1. BaRh2Si2 (I4/mmm): PET-OMAD, quasi-harmonic to first order, on a structure that the potential relaxed and DFT didn't MLIP-predicted CLTE at T = 300 K, averaged over the three axes 15.0 ppm/°C, average coefficient of linear thermal expansion between 300 and 1000 K from a machine-learned interatomic potential 15.6 ppm/°C, MLIP-predicted mode-averaged Gruneisen parameter at T = 300 K 1.54, thermal pressure coefficient at 300 K from a machine-learning potential 2.90 MPa/K, lattice thermal expansion coefficient (1/a)(da/dT) at 300 K with an ML potential 14.1 ppm/°C, b-axis CTE at 300 K (ML potential) 14.1 ppm/°C
2. Al2Mo3Ti3 (R32): r2SCAN+rVV10 atomic volume 15.6 Å³/atom
3. CaMgOsH6 (F-43m): DFT (r2SCAN) clamped-ion dielectric permittivity ε(∞) 4.56, lowest optical phonon frequency at Γ 141 cm-1, highest Γ-point phonon frequency including LO–TO splitting 2044 cm-1, mean polar phonon frequency 146 cm-1
4. Bi3TlLi2F16 (P2): DFT (r2SCAN) atomic volume 13.6 Å³/atom
5. ScOF (Pmn21): DFT (r2SCAN) atomic volume 12.6 Å³/atom [measured: ScOF (P21/c): volume 11.46 Å³/atom (diffraction)]
6. Ca (P63/mmc): r2SCAN+rVV10 theoretical density 1.55 g/cm3, E_coh per atom 2.21 eV per atom [measured: Ca (Fm-3m): cohesive energy 42.1 kcal/mol (0 K); Ca (α fcc, Fm-3m): density 1550 kg/m³ (298 K)]
7. BeCu (Pm-3m): DFT (r2SCAN) theoretical density 6.30 g/cm3, DOS(E_F) 0.233 per eV per atom
8. RbPbF3 (R3c): DFT (r2SCAN) (remark: without LO-TO splitting) highest phonon wavenumber at q = 0 (without LO–TO splitting) 397 cm-1
9. Hg3Se2Br2 (Pmc21): HSE06+D3 magnetic moment per atom 0.00 μB per atom
10. BaCa3Hg4 (P4/mmm): phonons alone in r2SCAN, at 300 K mean free path of conduction electrons at 300 K with the r2SCAN meta-GGA 7.2 nm
11. Pb2AgCaO6 (Cmmm): DFT (r2SCAN) atomic volume 14.4 Å³/atom
12. Hg2Si2O5 (C2): hybrid DFT (HSE06) theoretical minimum direct band gap 4.66 eV, theoretical density 5.32 g/cm3, formation energy ΔE_cp relative to the most competing phases 17 meV atom⁻¹
13. FeLi3F6 (R3): constrained RPA (on PBEsol's bands without spin) partially screened Coulomb interaction U of the frontier d bands (cRPA) 6.2 eV, J_H (cRPA, frontier d bands) 0.53 eV, correlation strength U/W of the frontier d bands from constrained RPA 3.96, energy needed to transfer an electron from one ion to another, normalized by its orbitals' broadening from hopping 44.17
14. AlNa5S4 (P-42m): DFT (r2SCAN) CBM effective mass 0.35 m_e
15. Ag3Cu2Y (P6/mmm), element: Y: PET-MAD, harmonic, on a structure that the potential relaxed and DFT didn't minimum optical mode frequency at Γ from a machine-learning force field (MLFF, imaginary modes negative) 30 cm-1, highest Γ-point phonon frequency without LO-TO splitting (machine-learning potential) 251 cm-1, minimum phonon frequency over cell-doubling q-points with a machine-learned interatomic potential (negative values denote imaginary frequencies) -35 cm-1, most negative phonon frequency (MLIP, 0 if no imaginary modes) -35 cm-1, highest phonon wavenumber calculated with a machine-learning force field 273 cm-1
16. IrTlO3 (P63/mmc): r2SCAN+rVV10 heat of formation -0.73 eV per atom